Simulation summary

With GGA-PBE, we obtain for cubic perovskite BaNbO3 (Pm-3m) an average volume per atom of 14.1 Å3/atom. In the lab, BaNbO3 (Pm-3m) shows a volume of 13.18 Å³/atom (diffraction).
Calculations on Ca2CuSbO4 (P4/mmm, no. 123) with MACE-MPA-0 (machine-learned potential) yield an average volume per atom of 14.2 Å3/atom.
With GGA-PBEsol, we obtain for MnCoPtNi (Pmmm, no. 47) (under biaxial strain of +1.5% in the (001) plane) an average volume per atom of 12.1 Å3/atom.
With PET-OMat-S (machine-learned potential), we obtain for ZnGa6SiN8 (Pm, no. 6) an average volume per atom of 11.5 Å3/atom.
With GGA-PBEsol, we obtain for Re2AgGa (P4/mmm, no. 123) (external pressure of 8 GPa) an average volume per atom of 14.2 Å3/atom.
With RPBE, we obtain for cubic perovskite BaFeO3 an average volume per atom of 13.0 Å3/atom. Experimentally, BaFeO3 (R3m) has a volume of 13.08 Å³/atom (293 K, diffraction).
With GGA-PBE, we obtain for tantalum tetratelluride (TaTe4) (P4/mcc, no. 124) an average volume per atom of 30.5 Å3/atom. When TaTe4 (P4cc) is measured, the volume is 28.89 Å³/atom (diffraction).
Calculations on MgCu3S2Se2 (P3m1, no. 156) with GGA-PBE yield an average volume per atom of 20.6 Å3/atom.